LAK gives hexagonal InSc4B2S [P-6m2] a volume per atom of 18.8 A^3/atom. PBE0+SOC predicts that orthorhombic Ba2SiO4 [Fddd] has a volume per atom of 17.5 A^3/atom. Experimentally, Ba2SiO4 (Pnma) has a volume of 15.84 Å³/atom (diffraction). HSE gives orthorhombic PdSi (-2% equibiaxial strain in (001)) a volume per atom of 14.3 A^3/atom. In experiments on unstrained PdSi (Pnma), the volume is 14.51 Å³/atom (diffraction). HSE gives trigonal Sn2CaSe3 [P-3m1] a volume per atom of 27.3 A^3/atom. r²SCAN gives tetragonal TaTlCs2Se4 [I-42m] a volume per atom of 37.8 A^3/atom. rVV10 gives monoclinic Al2InSeS2 [C2/m] a volume per atom of 25.2 A^3/atom. r²SCAN gives triclinic Ga3In3N2P2As2 [P1] a volume per atom of 20.0 A^3/atom. SevenNet-l3i5 (machine-learned potential) gives CeSnO4 [P4/mmm] a volume per atom of 12.6 A^3/atom. GGA-PBEsol gives wurtzite InAs [P6_3mc] (uniaxial [11-20] strain of -1%) a volume per atom of 27.9 A^3/atom. In the lab, unstrained InAs (F-43m) shows a volume of 27.79 Å³/atom (diffraction). GGA-PBEsol gives trigonal Ag3CoC6P6 [P-31m] a volume per atom of 20.2 A^3/atom. BEEF-vdW gives monoclinic Ag2SiS3 [Cc] a volume per atom of 22.3 A^3/atom. Stillinger-Weber (force field) predicts that orthorhombic Hg2SeTe [Pmm2] has a volume per atom of 30.8 A^3/atom. r²SCAN predicts that KLu2FeS6 [R-3] has a volume per atom of 24.1 A^3/atom. HSE predicts that monoclinic YCa2N2 [C2/m] has a volume per atom of 20.0 A^3/atom. r2SCAN+rVV10 predicts that tetragonal Ni2RhLu3 [P4/mmm] has a volume per atom of 17.6 A^3/atom. GGA-PBEsol gives cubic LiRbSO4 [F-43m] a volume per atom of 16.4 A^3/atom. As measured, LiRbSO4 (P21/c) has a volume of 15.01 Å³/atom (diffraction). HISS predicts that hexagonal TiC [P-6m2] has a volume per atom of 10.5 A^3/atom. Measurements on TiC (Fm-3m) find a volume of 10.13 Å³/atom (diffraction). GGA-PBEsol gives tetragonal LiNaTe [P4/nmm] a volume per atom of 24.4 A^3/atom. In experiments on LiNaTe (Pnma), the volume is 25.07 Å³/atom (diffraction). optB88-vdW gives monoclinic HfS2 [C2/m] a volume per atom of 22.0 A^3/atom. HSE predicts that Sr2CdSb2 [Cmc21] has a volume per atom of 34.1 A^3/atom. SOGGA gives tetragonal PbTa2 [I4/mmm] a volume per atom of 19.3 A^3/atom. GAM predicts that orthorhombic BaS2 [Immm] (+3.6% equibiaxial strain in (010)) has a volume per atom of 33.0 A^3/atom. Measurements on unstrained BaS2 (C2/c) find a volume of 29.04 Å³/atom (diffraction). HISS gives InBiO4 [Cmmm] (+1.5% biaxial strain in the (001) plane) a volume per atom of 13.1 A^3/atom. PET-OMat-S (machine-learned potential) gives CoSb2-type IrN2 (uniaxial [100] strain of -1.5%) a volume per atom of 9.3 A^3/atom. HSE gives tetragonal Ag4ScMg3 [P4/mmm] a volume per atom of 19.0 A^3/atom. GGA-PBEsol predicts that W5Pt [Cmmm] has a volume per atom of 15.6 A^3/atom. HSE06+D3(BJ) gives monoclinic Br2ICl [C2/m] (remark: doubtful: it relaxed to a cell whose proportions differ from the given one's by over 8%) a volume per atom of 32.1 A^3/atom. GGA-PBEsol predicts that monoclinic CaSF [C2/m] (remark: doubtful: it relaxed to a cell whose proportions differ from the given one's by over 8%) has a volume per atom of 17.3 A^3/atom. HSE gives tetragonal Ru2GeZn [P4/mmm] a volume per atom of 13.4 A^3/atom. r²SCAN gives K2BaMnBr6 [P-3m1] a volume per atom of 39.9 A^3/atom. r²SCAN gives hexagonal SnLu4C2Sb [P-6m2] a volume per atom of 20.3 A^3/atom. r²SCAN predicts that monoclinic BiGaSr2O6 [C2/m] has a volume per atom of 13.0 A^3/atom.